Simulation summary

Task: estimate the PW91 result for CaPt5 (P6/mmm, hexagonal).
Answer: V/N 19 Å³/atom

Task: estimate the PBEsol result for B1 RbBr.
Answer: V/N 40 Å³/atom
Measurements on it find a volume of 40.65 Å³/atom (diffraction).

Task: estimate the PBEsol result for rock-salt LiBr (Fm-3m).
Answer: V/N 20 Å³/atom
When it is measured, the volume is 20.81 Å³/atom (diffraction).

Task: estimate the rSCAN result for BeTe (F-43m).
Answer: V/N 23 Å³/atom

Task: estimate the PBEsol result for L12 TiPd3 (Pm-3m) (+1.6% uniaxial strain along [001]).
Answer: V/N 15 Å³/atom
In experiments on unstrained TiPd3 (Pm-3m), the volume is 13.94 Å³/atom (diffraction).

Q: What does PET-OMat-S (machine-learned potential) give for WTaCSi (Pmm2, orthorhombic)?
A: The V/N is 14 Å³/atom.

Task: estimate the r2SCAN result for MgZnO2 (P4/mmm, tetragonal) (+1.6% isotropic strain within the (110) plane).
Answer: V/N 10 Å³/atom

Task: estimate the r2SCAN result for rock-salt SrS.
Answer: V/N 28 Å³/atom
As measured, it has a volume of 27.27 Å³/atom (diffraction).

Q: What does Tersoff (force field) give for GaAs?
A: The V/N is 23 Å³/atom.
As measured, it has a volume of 22.59 Å³/atom (diffraction).

Task: estimate the r2SCAN result for cubic NbC (at a pressure of 7.5 GPa).
Answer: V/N 11 Å³/atom
In the lab, NbC (Fm-3m) at ambient pressure shows a volume of 11.16 Å³/atom (diffraction).

Q: What does PBEsol give for HfRuN (P3m1, trigonal)?
A: The V/N is 13 Å³/atom.

Task: estimate the rev-vdW-DF2 result for cubic ZnS (-0.8% isotropic strain within the (001) plane).
Answer: V/N 20 Å³/atom
As measured, unstrained ZnS (F-43m) has a volume of 19.78 Å³/atom (diffraction).

Task: estimate the PBEsol result for LaOCl (P4/nmm, tetragonal) (at a pressure of 4.5 GPa).
Answer: V/N 18 Å³/atom
Measurements on LaOCl (P4/nmm) at ambient pressure find a volume of 19.47 Å³/atom (293 K, diffraction).

Task: estimate the MS2 result for rock-salt TiC (Fm-3m, cubic) (at a pressure of 12 GPa).
Answer: V/N 10 Å³/atom
When TiC (Fm-3m) at ambient pressure is measured, the volume is 10.13 Å³/atom (diffraction).

Task: estimate the PBE result for MgZnSSe (Pmm2, orthorhombic) (+0.8% isotropic strain within the (010) plane).
Answer: V/N 24 Å³/atom

Task: estimate the SCAN result for Cr (Im-3m) (remark: doubtful).
Answer: V/N 11 Å³/atom
Experiment gives it a volume of 11.99 Å³/atom (diffraction).

Task: estimate the PBEsol result for RuC2 (Pmmn, orthorhombic).
Answer: V/N 9 Å³/atom

Task: estimate the LDA result for cubic Na2S (+2% isotropic strain within the (001) plane).
Answer: V/N 23 Å³/atom
In experiments on unstrained Na2S (Fm-3m), the volume is 23.39 Å³/atom (diffraction).

Q: What does PET-OMAD-S (machine-learned potential) give for Cu3AlRh2O6 (C2/m, monoclinic)?
A: The V/N is 11 Å³/atom.

Q: What does SCAN give for rutile GeO2 (P42/mnm) (-1.2% biaxial strain in the (001) plane)?
A: The V/N is 9 Å³/atom.
Experimentally, unstrained GeO2 (P42/mnm) has a volume of 9.20 Å³/atom (diffraction).

Q: What does PBEsol give for rock-salt CaS (Fm-3m)?
A: The V/N is 22 Å³/atom.
Measurements on CaS (Fm-3m) find a volume of 23.03 Å³/atom (diffraction).

Q: What does PET-MAD-S 1.6 (machine-learned potential) give for Al2PAs (P-4m2, tetragonal) (-1% isotropic strain within the (001) plane)?
A: The V/N is 21 Å³/atom.

Q: What does PBE+D3(BJ) give for rock-salt NaCl (Fm-3m) (at 4 GPa)?
A: The V/N is 20 Å³/atom.
When NaCl (Fm-3m) at ambient pressure is measured, the volume is 22.43 Å³/atom (298 K, diffraction).

Task: estimate the r2SCAN result for LuCu2Si2 (I4/mmm, tetragonal).
Answer: V/N 15 Å³/atom

Q: What does PBE give for NbP (I41md, tetragonal)?
A: The V/N is 16 Å³/atom.

Task: estimate the LDA result for Na3As-type Na3Sb (+2% isotropic strain within the (0001) plane).
Answer: V/N 28 Å³/atom
Measurements on unstrained Na3Sb (P63/mmc) find a volume of 29.48 Å³/atom (diffraction).

Task: estimate the PBEsol result for TaHfC2 (P4/mmm, tetragonal).
Answer: V/N 12 Å³/atom

Task: estimate the r2SCAN result for Na2O (Fm-3m) (at 5 GPa).
Answer: V/N 13 Å³/atom
When Na2O (Fm-3m) at ambient pressure is measured, the volume is 14.25 Å³/atom (diffraction).

Q: What does PBEsol give for NbW (Pm-3m, cubic)?
A: The V/N is 16 Å³/atom.

Task: estimate the r2SCAN result for ZrCu2Zn (Fm-3m, cubic).
Answer: V/N 15 Å³/atom
In experiments on ZrCu2Zn (Fm-3m), the volume is 14.75 Å³/atom (diffraction).

Task: estimate the PBEsol result for marcasite RuP2.
Answer: V/N 14 Å³/atom
As measured, RuP2 (Pnnm) has a volume of 14.42 Å³/atom (diffraction).

Q: What does PET-MAD-S 1.6 (machine-learned potential) give for rutile MgF2 (P42/mnm, tetragonal) (uniaxial strain ε = +2% along [001])?
A: The V/N is 11 Å³/atom.
When unstrained MgF2 (P42/mnm) is measured, the volume is 10.87 Å³/atom (diffraction).